Calculated properties

We ran r²SCAN on KHgSb (P6₃/mmc) and found that its V/N is 34.7 Å^3/atom.

When TiNbCSi (R3m) is calculated with GGA-PBEsol, the V/N is 13.3 Å^3/atom.

We ran GGA-PBEsol on HfZr₃S₈ (C2/m) and found that its V/N is 18.4 Å^3/atom.

We ran EAM (force field) on CuZr (Cm) (biaxially strained by -1.2% in the (100) plane) (remark: doubtful: it relaxed to a cell whose proportions differ from the given one's by over 8%) and found that its V/N is 18.0 Å^3/atom.

We ran GGA-PBE on ZrTiSi₂ (Pmmn) and found that its V/N is 16.7 Å^3/atom.

We ran PET-OMAD-S (machine-learned potential) on Ge₈Se₇Te (C2/m) and found that its V/N is 22.0 Å^3/atom.

As measured, BaCuF4 (Cmc21) has a volume of 14.46 Å³/atom (diffraction). We ran PET-OMat-S (machine-learned potential) on BaCuF₄ (Cmc2₁) and found that its V/N is 15.2 Å^3/atom.

When Ga₃AlO₆ (R3) (biaxially strained by +4.5% in the (0001) plane) is calculated with GGA-PBE, the V/N is 10.4 Å^3/atom.

We ran SevenNet-l3i5 (machine-learned potential) on TaNbP₂ (Imm2) (biaxially strained by -1.6% in the (001) plane) and found that its V/N is 15.8 Å^3/atom.

When HfSnO₄ (Cmmm) (biaxially strained by -0.75% in the (001) plane) is calculated with PET-OMat-S (machine-learned potential), the V/N is 12.6 Å^3/atom.

When HfZr₃Se₈ (P3̄m1) is calculated with GFN1-xTB (tight binding) (remark: doubtful: it relaxed to a cell whose proportions differ from the given one's by over 8%), the V/N is 24.7 Å^3/atom.

When AgSbTi₂O₆ (R3) is calculated with GGA-PBE, the V/N is 13.7 Å^3/atom.

We ran GGA-PBEsol on InGa₂N₃ (I4̄m2) and found that its V/N is 12.6 Å^3/atom.

When Al3In (I4/mmm) (+1% biaxial strain in the (001) plane) is calculated with PET-OMat-S (machine-learned potential), the V/N is 19.5 Å^3/atom.

When LiInO₂ (I4₁/amd) (biaxially strained by -3.6% in the (001) plane) is calculated with PET-MAD-S 1.6 (machine-learned potential), the V/N is 10.9 Å^3/atom.

In the lab, unstrained GaS (P63/mmc) shows a volume of 21.57 Å³/atom (diffraction). When β-GaS (P6₃/mmc) (biaxially strained by -1.6% in the (0001) plane) is calculated with PET-OMat-S+D3(BJ) (machine-learned potential), the V/N is 21.0 Å^3/atom.

We ran GGA-PBE on GeSi₂O₆ (C222) (under an applied pressure of 3 GPa) and found that its V/N is 14.7 Å^3/atom.

We ran PET-OMat-S (machine-learned potential) on Mn₂CoNiGe₂ (P6̄m2) (biaxially strained by -1.5% in the (0001) plane) and found that its V/N is 12.2 Å^3/atom.

When Co₃PdTe₄ (P2/m) (biaxially strained by -2.4% in the (100) plane) is calculated with GGA-PBE (remark: doubtful), the V/N is 18.3 Å^3/atom.

When Be₂ZnCdO₄ (Pm) (-0.5% [100] uniaxial strain) is calculated with GGA-PBEsol, the V/N is 9.7 Å^3/atom.

As measured, In2O3 (R-3c) has a volume of 12.61 Å³/atom (diffraction). We ran SevenNet-0 (machine-learned potential) on In₂O₃ (P4̄m2) and found that its V/N is 14.6 Å^3/atom.

When Fe₂PtPdNi₈ (P2/m) (biaxially strained by +2% in the (001) plane) is calculated with PET-OMat-S (machine-learned potential), the V/N is 12.1 Å^3/atom.

We ran vdW-DF on Rb₂SiF₆ (Fm3̄m) (-0.5% [111] uniaxial strain) and found that its V/N is 17.0 Å^3/atom.

When InGa₄AlP₆ (R3) (biaxially strained by -1% in the (0001) plane) is calculated with GFN1-xTB (tight binding), the V/N is 22.4 Å^3/atom.